Simulation summary

ordered Ga0.5In0.5N (#156) by PBEsol0 -> theoretical band gap 2.04 eV [observed: Ga0.5In0.5N (alloy, wurtzite, P63mc): band gap 1.75 eV (film, 295 K, optical absorption)]
chalcopyrite copper gallium diselenide(110) slab, 6.0 Å slab by HSE06+D3(BJ) -> theoretical band gap 1.61 eV [observed: bulk CuGaSe2 (chalcopyrite, I-42d): band gap 1.63 eV (298 K, one of two listed values)]
B2AlN3 (#119) by PBE0@PBE -> theoretical band gap 5.25 eV
ordered Hf0.5Zr1.5Au3In3 (#121) by r²SCAN -> theoretical band gap 0.00 eV
β-TaNO (P21/c), (001) surface, 10.3 Å film by PBE0@PBE -> theoretical band gap 3.85 eV [observed: bulk TaNO (P21/c): band gap 2.4 eV (powder, metal-loaded photocatalyst)]
AlGaInP3 (#8) by HSE06@PBE -> theoretical band gap 2.24 eV
hafnia, film, in (100) orientation,, film thickness ~9 Å by HSE06@PBE -> theoretical band gap 4.88 eV
ordered ZrSn0.5Ge0.5O4 (#121) by r²SCAN -> theoretical band gap 3.21 eV
ordered Na0.25Li0.75Cl (#221) by GGA-PBEsol -> theoretical band gap 5.79 eV
Zn2AsBr (#160) by r²SCAN -> theoretical band gap 0.00 eV
Fe2S3 (R-3c), (0001) surface, 4.6 Å film by GGA-PBEsol (remark: doubtful) -> theoretical band gap 0.00 eV
AuCu3-type Pd3Sc(111) slab, 4.6 Å slab by GGA-PBEsol -> theoretical band gap 0.00 eV
ordered Ga0.5Al0.5N (#31) by HSE06@PBE -> theoretical band gap 4.28 eV
SnHfS4(110) slab (#74), 10.4 Å slab by PBE0@PBE -> theoretical band gap 2.71 eV
zinc silicon phosphide(11-20) slab (#156), 7.6 Å slab by GGA-PBE -> theoretical band gap 0.53 eV [observed: bulk ZnSiP2 (chalcopyrite, I-42d): band gap 2.07 eV (298 K, pseudodirect, possibly indirect)]
Au2MgSiS4 (#31), nanosheet, 1L by PBE+D3(BJ) -> theoretical band gap 1.87 eV